First-principles data

Formula	Symmetry	System	Functional	Remark	Result	observed
aluminum nitride	No. 216	+2.25% biaxial strain in the (111) plane	PBEsol	-	E_strained − E_unstrained 15.37 meV atom⁻¹; average of the two in-plane principal stresses (tension taken as positive) 10.19 GPa	-
CdCl2	R-3m	-0.75% biaxial strain in the (0001) plane	rev-vdW-DF2	-	calculated lowest direct bandgap 3.517 eV	unstrained CdCl2 (R-3m): band gap = 6.4 eV (single crystal, near-normal-incidence reflectance)
Ge7Si3	No. 160	-	GFN1-xTB (tight binding)	-	single-crystal elastic constant C33 132.4 GPa; single-crystal elastic constant C44 33.58 GPa	-
Zr2Pt3Se10	No. 164	-	GFN1-xTB (tight binding)	doubtful: it relaxed to a cell whose proportions differ from the given one's by over 8%	calculated Eg 0.00 eV	-